Calculated properties

We ran r²SCAN on the zirconium tantalum carbide ZrTaC2 [R-3m] (remark: metallic, and in good metals electrons carry most of the heat) and found that its Wiedemann–Franz estimate of κe at room temperature is 42 W m-1 K-1, its bulk modulus divided by modulus of rigidity is 1.36, its longitudinal elastic wave velocity (vl) is 7.40 km s⁻¹, its shear wave velocity is 4.51 km s⁻¹, its Debye-averaged speed of sound is 4.98 km s⁻¹, its Debye temperature θD is 648 K and its minimum phonon thermal conductivity is 1.7 W m-1 K-1.
We ran r²SCAN on Ni3In [I4/mmm] and found that its reflectance at 450 nm is 50 %, its reflectance at 550 nm is 60 %, its reflectance at 633 nm is 66 % and its reflectance at 650 nm is 67 %.
We ran r²SCAN on the calcium indium iridium oxide Ca2InIrO6 [P2_1/c] and found that its avg. Bader charge (Ca) is 1.60 e, its avg. Bader charge (In) is 1.96 e, its avg. Bader charge (Ir) is 2.05 e and its avg. Bader charge (O) is -1.20 e.
We ran r²SCAN on B8O [Cm] and found that its C11 is 486 GPa, its C12 is 74.2 GPa, its C13 is 51.5 GPa, its C22 is 519 GPa, its C23 is 87.9 GPa and its C33 is 515 GPa.
We ran r²SCAN on intermetallic BaAu3Al [Immm] and found that its plasma frequency is 3.88 eV, its RMS Fermi velocity is 6.14 ×10⁵ m/s, its bulk resistivity × electron mean free path is 22.0 ×10⁻¹⁶ Ω m², its lowest plasma frequency ωp is 3.32 eV, its maximum Drude plasma frequency is 4.29 eV and its ρλ product along the best axis is 18.5 ×10⁻¹⁶ Ω m².
When SrPdZnGa [R3m] is calculated with r²SCAN, the main component Vzz of the EFG tensor at Ga is 1.35 ×10²¹ V/m², the EFG asymmetry (Ga) is 0.00, the absolute value of eQV_zz/h at the gallium nucleus is 5.57 MHz and the highest Ga NQR frequency is 2.78 MHz.
We ran r2SCAN+rVV10 on CsCu2ICl2 [P2_1/m] and found that its electron occupation of the 5p subshell per cesium atom is 6.0, its normalized first moment of the occupied Cs 5p projected density of states about the VBM is -8.07 eV, its electron occupation of the 3d subshell per copper atom is 9.8, its normalized first moment of the occupied Cu 3d projected density of states about the VBM is -1.21 eV, its electron occupation of the 5p subshell per iodine atom is 5.4 and its normalized first moment of the occupied I 5p projected density of states about the VBM is -3.43 eV.
When Na3AcSb2Se6 [C2/m] is calculated with r2SCAN+rVV10 shifted to the HSE06 gap, the calculated onset energy in excess of the band gap Eg is 0.24 eV, the direct-transition absorption onset at α = 10 × 10⁴ cm⁻¹ is 2.57 eV, the α_dir(589 nm) is 0.00 per μm and the ideal PCE at 0.5 μm absorber thickness (direct transitions only) is 12.7 %.
When the barium nickel rhenium oxide Ba2NiReO6 [Fm-3m] is calculated with r2SCAN+U, the magnetic moment per atom is 0.3 μB/atom. Measurements on it find a saturation moment per atom of 0.1 μB.
We ran r2SCAN+rVV10 on La7TcBr12 [R-3] and found that its electron effective mass m* is 0.66 m_e.
We ran r²SCAN on B2 LuMg and found that its avg. Bader charge (Lu) is 0.54 e and its avg. Bader charge (Mg) is -0.54 e.
When the scandium vanadium phosphide ScVP [Pnma] is calculated with r²SCAN, the plasma frequency is 2.75 eV, the RMS Fermi velocity is 2.90 ×10⁵ m/s, the bulk resistivity × electron mean free path is 19.7 ×10⁻¹⁶ Ω m², the lowest plasma frequency ωp is 2.17 eV, the maximum Drude plasma frequency is 3.24 eV and the ρλ product along the best axis is 13.4 ×10⁻¹⁶ Ω m².
When TiZnAl [P-6m2] is calculated with r²SCAN, the Im ε_inter at ħω = 3 eV is 13 and the Im ε_inter at ħω = 5 eV is 20.
We ran r2SCAN+rVV10 on CsTl2U3S8 [Cm] and found that its average QTAIM atomic volume of Cs is 39.4 Å³, its average QTAIM atomic volume of Tl is 36.7 Å³, its average QTAIM atomic volume of U is 19.5 Å³ and its average QTAIM atomic volume of S is 32.8 Å³.
When CuSc2(P2O7)2 [P21/c] is calculated with r²SCAN, the magnetic moment per atom is 0.0 μB/atom.
We ran r²SCAN on K2Mg[B6O7(OH)6]2·4H2O [P-1] and found that its bulk modulus divided by modulus of rigidity is 1.56, its longitudinal elastic wave velocity (vl) is 4.77 km s⁻¹, its shear wave velocity is 2.81 km s⁻¹, its Debye-averaged speed of sound is 3.11 km s⁻¹, its Debye temperature θD is 443 K and its minimum phonon thermal conductivity is 1.3 W m-1 K-1.
We ran r²SCAN on the 119Sn Mössbauer spectrum of intermetallic CaNi5Sn3 [Cmcm] and found that its mean isomer shift δ with respect to CaSnO3 or SnO2 is 1.71 mm/s.
We ran r²SCAN on TaVCo [Imma] and found that its magnetic moment per atom is 0.0 μB/atom.
When Ca3Ni4B4N3 [I4/mmm] is calculated with r²SCAN, the D(EF) is 0.33 per eV per atom.
We ran r²SCAN on Sc3ZrSn2 [Cmmm] and found that its Im ε_inter at ħω = 3 eV is 13 and its Im ε_inter at ħω = 5 eV is 9.4.
When NiCo5Te12 [C2/m] is calculated with r2SCAN+rVV10, the electronic density of states N(EF) with SO coupling is 0.41 per eV per atom.
We ran r²SCAN on intermetallic ZnGa4Al4 [I4/mmm] and found that its Zn 3d partial density of states at the Fermi level per eV per Zn atom is 0.016, its Ga 4s partial density of states at the Fermi level per eV per Ga atom is 0.13, its Ga 4p partial density of states at the Fermi level per eV per Ga atom is 0.26 and its Al 3p partial density of states at the Fermi level per eV per Al atom is 0.24.
When the cerium yttrium nitride Ce5YN6 [C2/m] is calculated with r²SCAN, the Y–N nearest-neighbor distance is 2.49 Å and the Ce–N nearest-neighbor distance is 2.51 Å.
We ran r²SCAN on intermetallic FeIr3 [P4/mmm] and found that its real permittivity ε′ at 633 nm is -18 and its imaginary dielectric function ε2(633 nm) is 38.